DFT results

* InGaSe2, atomically thin sheet, on the lattice of InGaS2: PBE0@PBE calculated min. direct gap 3.353 eV
* cubic Cr3Ga in Pm-3n, #223: r²SCAN D(E) averaged from about 0.2 eV below to about 0.2 eV above EF 0.677 states/eV per atom
* tetragonal InGa2P3 in I-4m2, #119: SevenNet-0 (machine-learned potential) formation energy from the elements -0.34 eV atom⁻¹
* rutile hafnium dioxide, +1.5% biaxial strain in the (001) plane: HSE06@PBE calculated min. direct gap 5.602 eV; vs experiment: unstrained HfO2 (monoclinic, P21/c): smallest direct gap = 5.61 eV (powder, 300 K, diffuse reflectance)
* trigonal Cu2AsBr in P3m1, #156, +1.5% uniaxial strain along [11-20]: r²SCAN D(E) averaged from about 0.2 eV below to about 0.2 eV above EF 0.301 states/eV per atom, average band velocity magnitude at EF 5.730 10⁵ m/s
* rhombohedral CsKBr2 in R-3m, #166, at 2 GPa: PET-OMAD-S (machine-learned potential) volume 36.1 Å³/atom
* monoclinic Hf2TiVO8 in Cm, #8, -2% biaxial strain in the (100) plane: r²SCAN net magnetic moment μ 0.08 μ_B/atom
* Ti4CrBi2 in I4/mcm: GGA-PBE net magnetic moment μ 0.00 μ_B/atom